Computed values

Ag₂CdPb (Pmm2) by SevenNet-l3i5 (machine-learned potential) → formation energy 0.04 eV atom⁻¹
Hf5B4N (R-3m) by GGA-PBEsol → cell volume per atom 13.2 Å^3/atom
BN (F-43m), -2% biaxial strain in the (001) plane by GW (G₀W₀@PBE) → computed electronic band gap 5.81 eV; vs experiment: unstrained BN (zincblende, F-43m): band gap = 6.4 eV (300 K, indirect)
VSn₂S₆ (P3̄m1), at 3 GPa by r²SCAN (remark: doubtful: the average over energy may be far from the value at the Fermi level itself, and can even change the other way) → density of states N(E) averaged over approximately E_F ± 0.2 eV 0.272 states/eV per atom
W2CAl (R-3m), on the lattice of W2CSi by r²SCAN → density of states N(E) averaged over approximately E_F ± 0.2 eV 0.687 states/eV per atom, average v_F 3.808 10⁵ m/s
ordered Sn₀.₂₅Si₀.₂₅Ge₀.₅ (P31m) by PET-OMat-S (machine-learned potential) → cell volume per atom 25.9 Å^3/atom
chromatite (CaCrO₄), +1.5% biaxial strain in the (001) plane by mBJ → conduction-band effective mass 2.42 mₑ
TlInS₂-II (R3̄m) by MACE-MPA-0 (machine-learned potential) → cell volume per atom 24.8 Å^3/atom; vs experiment: volume = 23.39 Å³/atom (diffraction)